When ZnCr2O4 (Fd-3m) is measured, the formation enthalpy is -1539 kJ/mol, or -2.279 eV/atom (third-law analysis of published high-temperature equilibria). At the rVV10 level, spinel zinc chromite shows an enthalpy of formation of -2.1 eV atom⁻¹.
In the lab, NbB2 (P6/mmm) shows a formation enthalpy of -180 kJ/mol (give or take 0.016, one of five measurements, from −0.60 to −0.85 eV, at 298 K). At the BEEF-vdW level, AlB2-type NbB2 (P6/mmm) shows an enthalpy of formation of -0.7 eV atom⁻¹.
In the lab, SnSe2 (P-3m1) shows a formation enthalpy of -0.432 eV/atom (298 K). At the HSE level, CdI2-type tin diselenide shows an enthalpy of formation of -0.4 eV atom⁻¹.
When Tl6SeI4 (P4/mnc) is measured, the formation enthalpy is -609.7 kJ/mol (298 K, EMF). At the BEEF-vdW level, tetragonal thallium selenoiodide (P4/mnc) shows an enthalpy of formation of -0.7 eV atom⁻¹.